First-principles data

DFT-PBEsol predicts that TiNb2CN2 (P-6m2) has a stiffness matrix element C33 of 786.4 GPa, a stiffness matrix element C44 of 119.6 GPa, a direction-averaged Drude plasma frequency of 4.226 eV, a basal-plane Drude plasma energy ħω_p of 4.438 eV, a direction-averaged resistivity scaling figure of merit (ρ$_{0λ}$) of 9.216 10⁻¹⁶ Ω m² and an in-plane ρλ product of 8.182 10⁻¹⁶ Ω m².
DFT-PBEsol gives anatase hafnia a stiffness matrix element C33 of 233.6 GPa, a stiffness matrix element C44 of 28.00 GPa, a S-wave velocity of the polycrystalline material of 2.430 km s⁻¹ and an elastic Debye temperature θ$_{D}$ of 341.0 K. Experiment gives HfO2 (P21/c) a Debye temperature of 484 K (polycrystal, from elastic constants, from sonic-resonance elastic moduli).
DFT-PBEsol gives geikielite (magnesium titanate) (at 2.5 gigapascals) a stiffness matrix element C33 of 278.6 GPa, a stiffness matrix element C44 of 85.80 GPa, a VRH Poisson's ratio of 0.287, a polycrystalline P-wave velocity of 8.813 km s⁻¹, a S-wave velocity of the polycrystalline material of 4.820 km s⁻¹ and an elastic Debye temperature θ$_{D}$ of 741.4 K. As measured, MgTiO3 (R-3) at ambient pressure has a Debye temperature of 687 K (from elastic constants, from the density and sound velocities measured by Liebermann). As measured, MgTiO3 (ilmenite structure, R-3) at ambient pressure has a longitudinal speed of sound of 8.38 km/s (polycrystal) and a transverse speed of sound of 4.49 km/s (polycrystal).
DFT-r2SCAN predicts that trigonal ordered Ta$_{0.5}$Nb$_{0.5}$N (P-3m1, trigonal) has a stiffness matrix element C33 of 681.8 GPa, a stiffness matrix element C44 of 220.1 GPa, a VRH Poisson's ratio of 0.234, a polycrystalline P-wave velocity of 7.397 km s⁻¹, a S-wave velocity of the polycrystalline material of 4.361 km s⁻¹ and an elastic Debye temperature θ$_{D}$ of 654.5 K.